Calculations on the (001) surface of rock-salt YS (Fm-3m) (21.8 Å film) with DFT (PBEsol) yield a density of electronic states g(E) within roughly 0.2 eV on either side of the Fermi level of 0.405 states/eV per atom.
With PET-OMAD-S (machine-learned potential), we obtain for Sn2AsBr (Pmn21) (remark: doubtful: it includes the strain energy of another functional's geometry) an E_f of -0.34 eV per atom.
Calculations on orthorhombic ZnBi2O6 (Pmn21) with DFT (PBE) (remark: doubtful: it includes the strain energy of another functional's geometry) yield an E_f of -0.82 eV per atom.
Calculations on a sheet of Ga2TeSe (P-3m1) (3 layers) with PBE0@PBE yield a calculated direct band gap of 2.072 eV. Experimentally, GaTe0.5Se0.5 (alloy, monoclinic, C2/m) has a band gap of 1.8 eV (nanostructure, photoluminescence).
With r2SCAN+rVV10, we obtain for a cuprite Cu2O(111) slab (12.5 Å film) a VBM depth below vacuum of 4.92 eV. Experimentally, it has an ionisation energy of 5.78 eV ((111) face, 90 K, 6 eV laser photoemission).
With DFT (PBE), we obtain for a neutral Zn-on-Li antisite (site 2 of 2) in Li6ZnO4 (P42/nmc) (44-atom cell) a mean outward relaxation of the nearest neighbours around the defect of 0.087 Å and a displacement d_max of the most displaced host atom of 0.188 Å.
Calculations on orthorhombic Al2InGaTe3Se (Immm) with WC yield an E_f of -0.32 eV per atom.
With r2SCAN meta-GGA, we obtain for LuScY2O6 (Cm) an average volume per atom of 14.1 Å³/atom.